DFT results

With DFT (PBEsol), we obtain for cotunnite-type CaH2 in Pnma a lattice constant a of 5.805 Å, a lattice constant b of 3.529 Å, a lattice constant c of 6.677 Å, a density of 2.044 g/cm³, a mean distance to the nearest neighbour of 2.267 Å and a shortest distance between two atoms of 2.213 Å. As measured, it has a = 5.945, b = 3.592, c = 6.805 Å (powder X-ray diffraction, on the paper's own axes) and a density of 1.9 g/cm³ (orthorhombic, calculated from unit cell). Calculations on the (0001) surface of beta-Sn3N4 in P63/m (6.9 Å film) with DFT (PBE) yield a mean distance to the nearest neighbour of 2.016 Å, a distance between the film's outermost nuclei of 5.977 Å and a shortest distance between two atoms of 1.979 Å. With GFN1-xTB (tight binding), we obtain for In3GaN4 in Pm an elastic Debye temperature of 309.2 K. With DFT (LDA), we obtain for a sheet of 1T-HfSe2 in P-3m1 (4 layers) an ionization energy of 5.54 eV.